Simulation summary

Vashishta (force field) run on SiC (P3m1), +3% uniaxial strain along [11-20], other dimensions held finished: energy relative to the unstrained cell = 10.86 meV/atom, uniaxial stress, positive in tension = 10.78 GPa
DFT (r2SCAN) run on CrB-type VB (Cmcm) finished: volume = 9 Å³ per atom [experiment: volume 9.16 Å³/atom (295 K, diffraction)]
DFT (PBEsol) run on CuAgGaAlO4 (I-4) (remark: doubtful: the cell and its end members may not have kept one structure) finished: energy of mixing from Ag2GaAlO4 and Cu2GaAlO4 in the I-4 structure = 17.46 meV/atom
optPBE-vdW run on ZrNi2P2 (I4/mmm) finished: formation energy = -0.8 eV per atom
rev-vdW-DF2 run on intermetallic SrZrPd2 (P4/mmm) (remark: doubtful) finished: mean Fermi velocity = 3.980 10⁵ m/s
DFT (r2SCAN) run on calcium copper germanide (CaCu2Ge2) (I4/mmm) finished: volume = 17 Å³ per atom
DFT (r2SCAN) run on intermetallic SrIrZn (P-6m2) finished: formation energy = -0.3 eV per atom
AM05 run on intermetallic SrAgAl6 (P4/mmm) finished: density of states within about 0.2 eV of the Fermi level = 0.289 states/eV per atom
r2SCAN+rVV10 run on Zr2HfS2Se4 (P3m1) finished: formation energy = -1.7 eV per atom
MACE-MPA-0 (machine-learned potential) run on cotunnite HfO2 (Pnma) finished: volume = 10 Å³ per atom [experiment: HfO2 (P21/c): volume 11.53 Å³/atom (diffraction)]
DFT (PBEsol) run on rubidium palladium selenide (Rb2PdSe2) (Immm) (remark: doubtful: two programs disagree under PBEsol) finished: formation energy = -0.9 eV per atom
DFT (r2SCAN) run on Hf2SnGeO8 (Cmm2) finished: lowest optical phonon at the zone centre (negative if imaginary) = 92.56 cm⁻¹
DFT (r2SCAN) run on magnesium mercury zinc selenide (MgHgZn2Se4) (P-4m2), -4.5% biaxial strain in the (001) plane finished: lowest optical phonon at the zone centre (negative if imaginary) = 18.91 cm⁻¹
DFT (r2SCAN) run on cubic GaN, at 8 GPa finished: lattice constant a = 4.450 Å, density = 6.310 g/cm³, mean distance to the nearest neighbour = 1.927 Å, shortest distance from Ga to its first shell of neighbours = 1.927 Å, longest distance from Ga to its first shell of neighbours = 1.927 Å, change in volume = -3.688 % [experiment: GaN (zincblende, F-43m) at ambient pressure: a = 4.5 Å (298 K), density 6.095 g/cm³]
HSE12+SOC run on potassium silver zirconium fluoride (KAgZrF6) (P312), at 20 GPa finished: calculated band gap = 4.9 eV
hybrid DFT (HSE06) run on CeScSi (I4/mmm), -3% biaxial strain in the (001) plane (remark: doubtful) finished: volume = 24 Å³ per atom [experiment: unstrained CeScSi (I4/mmm): volume 24.26 Å³/atom (diffraction)]
rVV10 run on CaMn2O8 (P-3m1) finished: elastic constant C33 = 22.19 GPa, elastic constant C44 = 19.75 GPa, Poisson's ratio (Hill average) = 0.289
DFT (PBEsol) run on BaSnZnSb2 (Cmc21) finished: formation energy = -0.5 eV per atom
PET-OMat-S (machine-learned potential) run on cubic perovskite BaMoO3 (Pm-3m), +1% uniaxial strain along [001] finished: energy relative to the unstrained cell = 0.568 meV/atom, uniaxial stress, positive in tension = 1.079 GPa
r2SCAN+SOC run on Rb2PbI4 (C2/m) finished: mean electron effective mass = 0.63 electron masses
r2SCAN+rVV10 run on intermetallic TaPd3 (P6_3/mmc) finished: density of states within about 0.2 eV of the Fermi level = 0.461 states/eV per atom
hybrid DFT (HSE06) run on barium cadmium tin oxide (BaCd3Sn2O8) (Pm) finished: calculated band gap = 2.4 eV
DFT (r2SCAN) run on Rh2Ni2Mg3In (Fmmm), +3% biaxial strain in the (100) plane finished: volume = 15 Å³ per atom
LAK run on W2ReS5Te (Cm) (remark: doubtful: it includes the strain energy of another functional's geometry) finished: formation energy = -0.5 eV per atom